First-principles data

Rb3SbF6 (space group R3, no. 146) by PBEsol => lattice parameter a 6.787 Å, c-axis length 15.69 Å
YFeB (space group P4/nmm) by HSE06 => magnetization M 0.57 Bohr magnetons per atom
InRuZr6 (space group R-3, no. 148), (10-10) surface, 4.7-Å-thick slab by PBEsol => work function Φ 3.62 eV
Ta2HfGe2 (space group P4/mbm, no. 127), (1 0 1) surface, 12.5-Å-thick slab by optB88-vdW => calculated band gap 0.00 eV
AuAgPd2Sb8 (space group I4/mmm, no. 139) by PBEsol => enthalpy of formation -0.11 eV/atom
AlAgMo3Nb3 (space group R3, no. 146), neutral v_Ag center, calculated in a cell of 32 atoms by r2SCAN => mean outward displacement of first-shell atoms from the defect site -0.053 Å, largest atomic shift in the host crystal 0.292 Å
CdCu2GeS3Te (space group Cm, no. 8), Pd_Cu center, 1 in every 8 substituted by HSE06 (remark: doubtful: it includes the strain energy of another functional's geometry) => energy of substitution 0.88 eV
In3Pt12Mo (space group P4/mmm, no. 123), neutral v_Pt center (site 2 of 5), calculated in a cell of 32 atoms by WC => mean density of states in a window of roughly ±0.4 eV centred on EF 0.643 states/eV per atom
Ni2PdPt (space group R3m, no. 160), (11-20) surface, 8.0-Å-thick slab by r2SCAN => magnetization M 0.63 Bohr magnetons per atom
scheelite-type yttrium vanadate (space group I4_1/a, no. 88), Te_V center, 1 in every 4 substituted by M06-2X => calculated gap between the highest occupied and lowest unoccupied levels 4.865 eV, M_tot per cell 1 Bohr magnetons, largest local magnetic moment (spin contribution) 0.376 Bohr magnetons
Al6P4AsSb (space group Pm, no. 6), S_P center (site 4 of 4), 1 in every 16 substituted by HSE06 => calculated width of the largest electronic gap close to EF 1.141 eV, calculated gap between the highest occupied and lowest unoccupied levels 0.000 eV
AgFe2S3 (space group P2_1/c, no. 14), (0 0 1) surface, 10.6-Å-thick slab by PBEsol (remark: doubtful) => magnetization M 0.01 Bohr magnetons per atom
NiIr3 (space group P-6m2, no. 187), (11-20) surface, 5.4-Å-thick slab by PBEsol => mean density of states in a window of roughly ±0.2 eV centred on EF 1.701 states/eV per atom, degree of spin polarisation around EF -13.03 %, largest local magnetic moment (spin contribution) 0.370 Bohr magnetons
Pb2MgS2Se (space group P-3m1, no. 164) by LDA (remark: doubtful: the gap is so narrow that the bands may be inverted) => effective mass of electrons 0.25 m0
Ba3Si2As4 (space group C2/c, no. 15) by HSE06 => lattice parameter a 9.606 Å, lattice constant b 17.56 Å, c-axis length 7.766 Å, theoretical density 4.621 g/cm³, mean nearest-neighbor separation 2.676 Å, β angle of the conventional unit cell 122.6 ° [experimental value: a = 9.538, b = 17.425, c = 7.701 Å (structure determination, on the paper's own axes)]
VTaO5 (space group P-1, no. 2) by r2SCAN => theoretical density 6.677 g/cm³, mean nearest-neighbor separation 1.799 Å, lattice parameter a 4.768 Å, lattice constant b 5.410 Å, c-axis length 6.557 Å, Ta–neighbour distance averaged over the 6 closest atoms 2.004 Å
ZnGdAsO (space group P4/nmm, no. 129), (1 0 0) surface, 5.9-Å-thick slab by HSE06 => calculated band gap 0.90 eV
Ag5Pt3Ni (space group Imm2, no. 44) by HSE06 => mean density of states in a window of roughly ±0.4 eV centred on EF 0.447 states/eV per atom
In3CoY8 (space group P6_3mc, no. 186), neutral Co_In center, supercell size: 24 atoms, reference: pure elements by PET-OMat-S (machine-learned potential) => defect formation enthalpy ΔHf 1.23 eV
Pt3Mn2Ti (space group Cmmm, no. 65) by LDA (remark: not the ground state; doubtful: it includes the strain energy of another functional's geometry) => enthalpy of formation -0.46 eV/atom
In5AlCu4Ni4 (space group Amm2, no. 38) by r2SCAN+rVV10 => calculated band gap 0.00 eV
Ni3Cu2 (space group R-3m) by r2SCAN => volume per atom 10.9 Å³ per atom
AcOH (space group R-3m), (10-10) surface, 4.8 Å film by HSE06 (remark: doubtful: it includes the strain energy of another functional's geometry) => γ_surf 1.08 J m⁻²
PtCo2Fe (space group P4mm, no. 99), (1 1 0) surface, 5.6-Å-thick slab by HSE06 => work function Φ 4.67 eV
Ta2Nb3Ti3C6 (space group Pm, no. 6) by HSE06 => mean density of states in a window of roughly ±0.4 eV centred on EF 0.311 states/eV per atom, mixing enthalpy with respect to Cmcm Ti3TaC3 and Cmcm Nb3TaC3 -12.61 meV/atom
Al4Ni3Pt (space group I4/mmm, no. 139), neutral Ni_Pt center, supercell size: 32 atoms, reference: pure elements by mBEEF (remark: doubtful: it includes the strain energy of another functional's geometry) => defect formation enthalpy ΔHf 1.00 eV
Zr3Hf5C8 (space group P3m1, no. 156), neutral v_Zr center (site 2 of 3), supercell size: 48 atoms, reference: pure elements by r2SCAN+SOC (remark: doubtful: it includes the strain energy of another functional's geometry) => defect formation enthalpy ΔHf 8.03 eV
Ge4SSe3 (space group P2_1/m, no. 11), 2D sheet, layer count 1 by r2SCAN+rVV10 (remark: doubtful: it relaxed to a cell whose proportions differ from the given one's by over 8%) => directional harmonic mean hole mass ⟨1/mh*⟩⁻¹ 0.323 m0
Si4Sn3Ge (space group P-43m, no. 215), Ga_Si center, with 12.5% gallium by r2SCAN => mean density of states in a window of roughly ±0.4 eV centred on EF 0.177 states/eV per atom
D019 Co3W (space group P6_3/mmc, no. 194), Sn_Co center, 1 in every 18 substituted by r2SCAN => lattice parameter a 5.118 Å, c-axis length 4.176 Å, ⟨d⟩ from the doped site to its 12 NNs 2.638 Å, change in cell volume per atom 3.749 %
NbCo3Al2 (space group P4/mmm), Ga substituting for Al, 1 in 8 by r2SCAN => mean density of states in a window of roughly ±0.4 eV centred on EF 0.523 states/eV per atom
M-yttrium orthotantalate (space group C2/c, no. 15) by r2SCAN => lattice parameter a 6.989 Å, lattice constant b 10.97 Å, c-axis length 5.059 Å, β angle of the conventional unit cell 130.6 ° [experimental value: b = 10.922 Å (powder X-ray diffraction, on the paper's own axes)]